| Compound | Symmetry | Case | Method | Result | expt. |
|---|---|---|---|---|---|
| rhombohedral Na2F3 | R-3c | - | r2SCAN | average DOS within approximately ±0.2 eV of the Fermi level 1.661 states/eV per atom | - |
| trigonal Pb2Ti2Te5 | P-3m1 | - | rVV10 | average DOS within approximately ±0.2 eV of the Fermi level 0.662 states/eV per atom | - |
| monoclinic Sn3S2Se4 | Cm | - | LDA | hole effective mass (harmonic mean over directions) 1.077 m_0 | - |
| trigonal CaSnPbCl6 | P312 | - | revTPSS | hole effective mass (harmonic mean over directions) 0.870 m_0 | - |
| orthorhombic Ge2N2O | Cmc21 | +1.6% biaxial strain in the (001) plane, other dimensions held | HSE06@PBE | calculated energy band gap 4.09 eV | - |
| rhombohedral KAgBr3 | R3c | - | HSE06 | calculated energy band gap 0.00 eV | - |
| tetragonal La2S2Te | I4/mmm | at 4 GPa | PBE+D3 | average volume per atom 27.3 Å³ per atom | - |
| LuZrNO2 | Pmma | - | r2SCAN | E_f -2.62 eV atom⁻¹ | - |
| monoclinic IrPdNi6Si8 | Pm | - | PBEsol | E_f -0.60 eV atom⁻¹ | - |
| trigonal TaNbN2 | P3m1 | at 5 GPa | r2SCAN+rVV10 | average DOS within approximately ±0.4 eV of the Fermi level 0.264 states/eV per atom | - |
| Ruddlesden-Popper Ba2PbO4 | I4/mmm | - | r2SCAN | average volume per atom 18.1 Å³ per atom | volume = 17.53 Å³/atom (diffraction) |
| trigonal HfMoCl6 | P312 | at 3 GPa | PBE | average DOS within approximately ±0.2 eV of the Fermi level 0.410 states/eV per atom; spin polarisation of the electronic states near the Fermi level -100 %; largest local magnetic moment (spin contribution) 1.910 μB | - |